1. Ca2MoO4F (space group C2/m): r2SCAN+U maximum spin moment within an atomic sphere 0.50 Bohr magnetons
2. TiCoCuGa (space group F-43m): r²SCAN maximum spin moment within an atomic sphere 1.41 Bohr magnetons
3. Mn2RuN (space group R3m): r²SCAN maximum spin moment within an atomic sphere 3.07 Bohr magnetons
4. Ca2Fe2O7 (space group Imma): r2SCAN+U maximum spin moment within an atomic sphere 2.84 Bohr magnetons, average spin splitting in the highest 1 eV of occupied states 0.059 eV, average spin splitting within 1 eV above the conduction band minimum 0.14 eV, maximal spin polarization P of the charge current 53 %, min E(other magnetic orders) − min E(altermagnetic orders) 0.7 meV per magnetic atom
5. Fe2Si (diiron silicide) (space group P-3m1): r²SCAN maximum spin moment within an atomic sphere 2.83 Bohr magnetons
6. Sr2RhIr (space group Cm): r2SCAN+rVV10 maximum spin moment within an atomic sphere 0.62 Bohr magnetons
7. BaFe2(PO4)2 (space group P1): r2SCAN+U maximum spin moment within an atomic sphere 3.47 Bohr magnetons; vs measured: BaFe2(PO4)2 (R-3): ordered moment 5 μB (for Fe, powder neutron diffraction)
8. SrLa3Ti4O12 (space group P1): r2SCAN+U maximum spin moment within an atomic sphere 0.65 Bohr magnetons, min E(other magnetic orders) − min E(altermagnetic orders) -85 meV per magnetic atom
9. FeRu5Al6 (space group Immm): r²SCAN maximum spin moment within an atomic sphere 2.95 Bohr magnetons
10. Yb2CuGe4O12 (space group P-1): r2SCAN+U maximum spin moment within an atomic sphere 0.95 Bohr magnetons
11. MgCo3P8O24 (space group C2): r2SCAN+U maximum spin moment within an atomic sphere 2.64 Bohr magnetons
12. brownmillerite Ca2FeGaO5: r2SCAN+U maximum spin moment within an atomic sphere 3.90 Bohr magnetons, average spin splitting in the highest 1 eV of occupied states 0.001 eV, average spin splitting within 1 eV above the conduction band minimum 0.003 eV, min E(other magnetic orders) − min E(altermagnetic orders) 2.3 meV per magnetic atom
13. TlTcH2Br8 (space group C2/m): r2SCAN+rVV10 maximum spin moment within an atomic sphere 1.81 Bohr magnetons
14. LaMn2Al9 (space group P6/mmm): r²SCAN maximum spin moment within an atomic sphere 1.71 Bohr magnetons
15. NaCuCo2Cl6 (space group C2/c): r2SCAN+U+rVV10 maximum spin moment within an atomic sphere 2.57 Bohr magnetons, min E(other magnetic orders) − min E(altermagnetic orders) -0.6 meV per magnetic atom
16. NiSeO3 (nickel selenite) (space group Pnma): r2SCAN+U maximum spin moment within an atomic sphere 1.71 Bohr magnetons, average spin splitting in the highest 1 eV of occupied states 0.022 eV, average spin splitting within 1 eV above the conduction band minimum 0.013 eV, min E(other magnetic orders) − min E(altermagnetic orders) 3.1 meV per magnetic atom; vs measured: ordered moment 2.11 μB (perovskite, for Ni, 2.3 K, neutron powder diffraction)
17. ScZrCo2Al (space group Imm2): r²SCAN maximum spin moment within an atomic sphere 0.83 Bohr magnetons
18. CoInNbS3 (space group P21/m): r²SCAN maximum spin moment within an atomic sphere 1.48 Bohr magnetons
19. CmSeCl (space group Pnma): r²SCAN maximum spin moment within an atomic sphere 6.75 Bohr magnetons, min E(other magnetic orders) − min E(altermagnetic orders) -2.5 meV per magnetic atom
20. BaMn2V2O8 (space group I4_1/acd): r2SCAN+U maximum spin moment within an atomic sphere 4.15 Bohr magnetons, min E(other magnetic orders) − min E(altermagnetic orders) -1.7 meV per magnetic atom
21. Fe2Rh3Ir5 (space group C2/m): r²SCAN maximum spin moment within an atomic sphere 3.24 Bohr magnetons
22. Sc8Co2Bi (space group C2/m): r²SCAN maximum spin moment within an atomic sphere 0.93 Bohr magnetons
23. Sc2Mg3Zn2 (space group Cmmm): r²SCAN maximum spin moment within an atomic sphere 0.26 Bohr magnetons
24. tavorite-type lithium cobalt fluorosulfate: r2SCAN+U maximum spin moment within an atomic sphere 2.62 Bohr magnetons
25. Rb2SrOs2O7 (space group I4/mmm): r²SCAN maximum spin moment within an atomic sphere 1.03 Bohr magnetons
26. NbVO4 (space group C2/c): r2SCAN+U maximum spin moment within an atomic sphere 1.49 Bohr magnetons
27. NaFe3O5 (space group Pnnm): r2SCAN+U maximum spin moment within an atomic sphere 3.94 Bohr magnetons, average spin splitting in the highest 1 eV of occupied states 0.004 eV, average spin splitting within 1 eV above the conduction band minimum 0.002 eV, min E(other magnetic orders) − min E(altermagnetic orders) 19 meV per magnetic atom
28. Mo2NiPd8 (space group C2/m): r²SCAN maximum spin moment within an atomic sphere 1.07 Bohr magnetons
29. Sc5Co4Al (space group P4/mmm): r²SCAN maximum spin moment within an atomic sphere 1.28 Bohr magnetons
30. La3FeC3 (space group Cmcm): r²SCAN maximum spin moment within an atomic sphere 1.37 Bohr magnetons
31. WFe2B4 (space group Immm): r²SCAN maximum spin moment within an atomic sphere 1.84 Bohr magnetons
32. Cs4Fe2S5 (space group P-1): r2SCAN+rVV10 maximum spin moment within an atomic sphere 3.45 Bohr magnetons